Simulation summary

At the DFT-r2SCAN level, a neutral native indium interstitial (In_i) in ScIn2AlN4 (P3m1) (32-atom cell) shows a max. displacement of host atoms of 0.937 Å.
At the DFT-HSE06 level, Ga substituting for Cd (site 4 of 6) in Cd6STe5 (P3m1) (1 in 18) shows a calculated largest eigenvalue gap in the neighborhood of the Fermi level of 0.874 eV and a calculated highest occupied to lowest unoccupied eigenvalue gap of 0.000 eV.
At the MGGAC level, a substitutional arsenic impurity at the phosphorus site (AsP) in InB4N4P (R3m) (14.3% As) shows a DOS near E_F (about ±0.4 eV) of 0.123 states/eV per atom.
At the MACE-MPA-0 (machine-learned potential) level, W2CoNi (C2/m) (remark: without LO-TO splitting) shows an ω_max(Γ) of 190 cm-1.
At the EAM (force field) level, Mg3AuAg2 (P4/mmm) shows a stiffness matrix element C11 of 71.27 GPa, a stiffness matrix element C12 of 87.41 GPa, a stiffness matrix element C13 of 76.92 GPa, a stiffness matrix element C33 of 86.71 GPa and a stiffness matrix element C44 of 47.90 GPa.
At the DFT-PBEsol level, the (001) surface of Pt5Ag6 (C2/m) (13.3 Å film) shows a surface formation energy of 1.45 J/m².
According to vdW-DF-cx, a sheet of Nb2Sn3S10 (C2/m) (1 layer) (remark: doubtful: the gap is so narrow that the bands may be crossed or inverted) has a calculated bandgap of 0.08 eV.
At the DFT (LDA) level, an atomically thin sheet of SnP2O6F2 (P-3) (1 layer) (remark: doubtful: it includes the strain energy of another functional's geometry) shows a formation energy from the elements of -2.48 eV per atom.
Measurements on TiPd3 (Pm-3m) find a volume of 13.94 Å³/atom (diffraction). According to EAM (force field), L12 TiPd3 has a mean atomic volume of 15.7 Å3/atom.
According to MACE-MPA-0 (machine-learned potential), Sb substituting for Zn (4-fold site) in Zn2HfO4 (Imma) (1 in 8) has a ΔE_sub of 2.63 eV.
At the rSCAN level, the (010) surface of Mg2Cd2HgS5 (Cm) (8.2 Å film) (remark: doubtful: it includes the strain energy of another functional's geometry) shows a surface formation energy of 0.49 J/m².
According to DD-RSH-CAM, a neutral arsenic-on-phosphorus antisite (AsP) (site 1 of 3) in Al6P3As2Sb (Cm) (36-atom cell) has a calculated largest eigenvalue gap in the neighborhood of the Fermi level of 1.597 eV and a calculated highest occupied to lowest unoccupied eigenvalue gap of 1.597 eV.